- BaSrO2 (11-20) in R-3m, 5.7 Å thick film: HSE06@PBE IP 3.78 eV
- Pb2SeTe in R-3m, (11-20) surface, 4.4 Å film: BLYP IP 4.56 eV
- Al5InSb6 (10-10) in P31m, 13.1 Å thick film: PBE+D4 IP 4.88 eV
- alpha-germanium(II) selenide, freestanding sheet, 4L: HSE06@PBE IP 4.79 eV; vs expt.: GeSe (orthorhombic layered, Pnma): ionisation energy = 5.48 eV (XPS)
- burnt lime (001), 19.4 Å thick film: HSE06@PBE IP 5.34 eV
- Si5C3Ge2 (100) in C2, 15.3 Å thick film: LDA (remark: doubtful: the cells may differ in a second way, such as a distortion that only some of them made, so their differences needn't come from the stated change) IP 4.81 eV
- CaAsTe3 in R-3, sheet, 1 layer: r²SCAN+D4 IP 5.93 eV
- chalcopyrite copper thiogallate (110), 5.6 Å thick film: PBE IP 5.50 eV
- Tl3Br2I (11-20) in P-6m2, 9.1 Å thick film: r2SCAN IP 5.32 eV
- SrCaTi2O6 in I-42m, (100) surface, 10.8 Å film: r2SCAN IP 6.52 eV
- In2GaAl2P5 (010) in Cm, 4.0 Å thick film: HSE06@PBE IP 6.13 eV
- MgZnO2 (11-20) in R-3m, 4.5 Å thick film: PBE0@PBE IP 6.12 eV
- MgZnBr4 in P2/m, sheet, 2 layers: HSE06+D3(BJ) IP 7.97 eV
- BiSbTe3 in P21/m, sheet, 2 layers: SCAN IP 4.91 eV
- InGa2Al2Sb5 in Imm2, (100) surface, 8.9 Å film: PBE+D3 IP 4.63 eV
- carbon (111) in Fd-3m, 16.5 Å slab, dangling bonds saturated with H: r²SCAN+rVV10 IP 3.50 eV